Calculated properties

formula  space group  case  functional  remark  highest Γ-point phonon frequency [cm-1]  measured
cinnabar-type CdTe  -  +1% strain along [1-100], no Poisson relaxation  HSE06 hybrid DFT  without LO-TO splitting  158  unstrained CdTe (F-43m): highest zone-centre phonon 141 cm⁻¹ (Raman scattering)
Ra2NaO6Cl  Fm-3m  -  PET-MAD-S 1.6 (machine-learned potential)  without LO-TO splitting  667  -
ordered InTe0.5Se0.5  P-6m2  -  PET-OMAD-S+D3(BJ) (machine-learned potential)  without LO-TO splitting  218  -
PbGe2  P-3m1  -  PET-MAD-S 1.6 (machine-learned potential)  without LO-TO splitting  255  -
ordered Ge0.3Si0.7  Imm2  uniaxially strained by -0.5% along [010]  Tersoff (force field)  without LO-TO splitting  523  Ge0.3Si0.7 (alloy, Fd-3m): highest zone-centre phonon 499 cm⁻¹ (film, Raman)
SnCd2GeP4  I-4  (100) plane strained biaxially by +3.6%, remaining dimensions unchanged  MACE-MPA-0+D3(BJ) (machine-learned potential)  without LO-TO splitting  294  -
MnNiCu2  I-4m2  -  HSE06 hybrid DFT  without LO-TO splitting  250  -
SnZrHfS6  R3  under 0.5 GPa  rVV10  without LO-TO splitting  319  -
SrRa2Br6  P-62m  -  PET-MAD-S 1.6 (machine-learned potential)  without LO-TO splitting  138  -
Ru2YSrGe2  P4mm  -  PET-OMAD-S (machine-learned potential)  without LO-TO splitting  258  -
ZnIr2Zr  P4/mmm  -  HSE06 hybrid DFT  without LO-TO splitting  222  -
LiI  P-3m1  uniaxially strained by -0.5% along [1-100]  rVV10  without LO-TO splitting  291  LiI (Fm-3m): highest zone-centre phonon 144 cm⁻¹ (film, far-infrared transmission)